BaZrSe₃ (space group P-1) by r²SCAN+rVV10 → volume 30.0 Å^3/atom
LiEu₂SbO₆ (space group R3) by DFT-r2SCAN → volume 12.5 Å^3/atom
Si₂NCl₇ (space group P1) by r²SCAN+D4 → volume 29.1 Å^3/atom
half-Heusler TmPtSb by DFT-r2SCAN → volume 23.0 Å^3/atom
CaF₂ (space group Fddd) by DFT-PBE → volume 14.2 Å^3/atom [measured: CaF2 (Fm-3m): volume 13.50 Å³/atom (100 K, diffraction)]
SrTiGeO₅ (space group C2/c) by DFT-r2SCAN → volume 12.8 Å^3/atom [measured: SrTiGeO5 (P21/c): volume 12.75 Å³/atom (diffraction)]
RbMnO₄ (space group Pnma) by DFT-r2SCAN → volume 17.1 Å^3/atom [measured: volume 17.42 Å³/atom (diffraction)]
CsAu2P (space group R-3m) by r²SCAN+rVV10 → volume 33.5 Å^3/atom
InAl3O6 (space group R32) by DFT-r2SCAN → volume 9.5 Å^3/atom
LuCoNi₂B₂ (space group P6/mmm) by DFT-r2SCAN → volume 10.6 Å^3/atom
FeSb₂O₆ (space group P1) by r²SCAN+U → volume 11.9 Å^3/atom
LaMn₂CAs (space group Cmcm) by DFT-r2SCAN → volume 17.1 Å^3/atom
CsCu₂Br₃ (space group Cmcm) by DFT-PBE → volume 31.3 Å^3/atom [measured: volume 29.52 Å³/atom (diffraction)]
LiMnRuBr₆ (space group P2/m) by r²SCAN+U+rVV10 → volume 25.4 Å^3/atom
K₃Nb₅O₁₀ (space group Amm2) by DFT-PBEsol → volume 13.8 Å^3/atom
CsAuF₆ (space group R-3) by r²SCAN+rVV10 → volume 16.8 Å^3/atom
LaCoGe (space group P4/nmm), no spin by DFT-r2SCAN → volume 20.7 Å^3/atom [measured: LaCoGe (P4/nmm): volume 20.60 Å³/atom (diffraction)]
LaHBr2 (space group P63/mmc) by rev-vdW-DF2 → volume 25.3 Å^3/atom
H₂SiO (space group I-4) by r²SCAN+D4 → volume 12.1 Å^3/atom
SBr₂ (space group Aea2) by r²SCAN+rVV10 → volume 31.6 Å^3/atom
Na2CrTiO4 (space group C2/m) by r²SCAN+U → volume 10.6 Å^3/atom
TlScTe₂ (space group I4/mcm) by r²SCAN+rVV10 → volume 33.4 Å^3/atom
L10 FePt by DFT-r2SCAN → volume 13.9 Å^3/atom [measured: volume 13.70 Å³/atom (diffraction)]
La₄ThP₃S₂ (space group I4/mmm) by DFT-PBEsol → volume 25.3 Å^3/atom